First-principles data

| Compound | Symmetry | Case | Theory | Remark | Result | experiment |
|---|---|---|---|---|---|---|
| Au3Cu(10-11) surface | P63/mmc | film 10.1 angstroms in thickness | r²SCAN | - | work function φ 4.79 eV | - |
| Pt12GaSn3 | P4/mmm | neutral Pt vacancy (site 5 of 5), 32-atom cell | SOGGA | - | D(E) averaged from about 0.4 eV below to about 0.4 eV above EF 0.394 states/eV per atom | - |
| body-centered cubic Ta | - | - | PET-OMat-S (machine-learned potential) | - | average volume per atom 18.2 A^3/atom | volume 18.06 Å³/atom (diffraction) |
| Co3V(0001) surface | P63/mmc | film 18.0 angstroms in thickness | r²SCAN | doubtful | γ_surf 1.73 J/m^2 | - |
| FeIr2(100) surface | C2/m | film 9.3 angstroms in thickness | PBEsol+DMFT | not the ground state | max. long-lived d moment (PM state) 2.009 μB; maximum short-time (τ = 0) d-shell moment 2.511 μB | - |
| ordered Ba0.5Sr0.5Au2 | - | slab cut parallel to the (100) plane, ~7 Å thick ({11-20} of the parent hexagonal lattice), outermost Au replaced by Ni | GGA-PBEsol | - | D(E) averaged from about 0.2 eV below to about 0.2 eV above EF 1.274 states/eV per atom; electron spin polarization in an energy window around EF -53.95 %; highest spin moment of any atom 0.422 μB | - |
| LaRh2NiB | P2/m | Co substituting for Ni, 1 in 6 | r²SCAN | - | substitutional energy 0.52 eV | - |
| HfSe6SnTa | P3m1 | substitutional vanadium impurity at the Ta site, site fraction 1/4 | PET-OMat-S (machine-learned potential) | doubtful: it includes the strain energy of another functional's geometry | substitutional energy 0.13 eV | - |
| Ga6S2SeY6 | C2/m | - | r²SCAN | - | formation energy per atom -1.39 eV atom⁻¹ | - |
| Ga2MgRu(010) surface | P21/c | film 11.1 angstroms in thickness | GGA-PBEsol | - | D(E) averaged from about 0.2 eV below to about 0.2 eV above EF 0.562 states/eV per atom | - |
| ordered MoP1.5As0.5(010) surface | Cm | film 6.3 angstroms in thickness | PET-OMAD-S (machine-learned potential) | - | γ_surf 2.23 J/m^2 | - |
| Sr2ScSbO6 | - | (010) film, about 11 Å thick | HISS+SOC | - | ionisation energy 7.61 eV | - |
| CdFrP(100) surface | P4/nmm | film 20.2 angstroms in thickness | mBEEF | - | theoretical E_gap 0.68 eV | - |
| As4Pd2Sr | I4/mmm | - | PBEsol+DMFT | - | max. long-lived d moment (PM state) 0.024 μB; maximum short-time (τ = 0) d-shell moment 0.711 μB; quasi-particle mass in units of the bare band mass 1.022 | - |
| 2H-NbS2 | P63/mmc | substitutional F impurity at the S site, site fraction 1/16 | PBEsol+DMFT | - | max. long-lived d moment (PM state) 0.208 μB; maximum short-time (τ = 0) d-shell moment 1.695 μB | - |
| Hf3Ti3C2N4 | P4mm | Se substituting for N (site 3 of 4), 1 in 16 | r²SCAN | - | a 3.148 Å; unit-cell edge length c 13.60 Å; mean dopant–neighbour distance over the 6 closest atoms 2.497 Å; change in average atomic volume 2.979 % | - |
| GaIn5S3Se3 | P3m1 | substitutional Te impurity at the Se site (site 3 of 3), Te doping level: 8.33% | rVV10 | - | theoretical HOMO-LUMO gap 0.069 eV | - |
| Ag12AlMg3 | P4/mmm | neutral Al self-interstitial, 32-atom cell, chemical potentials of the pure elements | GGA-PBEsol | doubtful | defect formation energy 2.33 eV | - |
| Ge2Pd7Sn(100) surface | I4/mmm | film 6.0 angstroms in thickness | HISS | - | D(E) averaged from about 0.2 eV below to about 0.2 eV above EF 0.260 states/eV per atom | - |
| Al4O7Sr | C2/c | substitutional Zr impurity at the Al site (site 1 of 2), site fraction 1/8 | MACE-MPA-0 (machine-learned potential) | - | substitutional energy 0.34 eV | - |
| AsMn2 | F-43m | - | mBEEF | - | D(E) averaged from about 0.2 eV below to about 0.2 eV above EF 0.789 states/eV per atom; avg. Fermi velocity vF 2.689 10⁵ m/s; electron spin polarization in an energy window around EF -13.92 %; highest spin moment of any atom 2.753 μB | AsMn2 (P4/nmm): ordered moment 3.7 μB (for Mn, site I, neutron diffraction) |
| BaCuGa2(001) surface | Cmcm | film 10.6 angstroms in thickness | r²SCAN+D3(BJ)-ATM | - | work function φ 3.46 eV | - |
| O5PV | P4/nmm | - | r²SCAN | - | compression modulus 69 GPa | - |
| FHfS2Tl(010) surface | P21/m | film 12.7 angstroms in thickness | LDA | - | electron affinity 4.44 eV | - |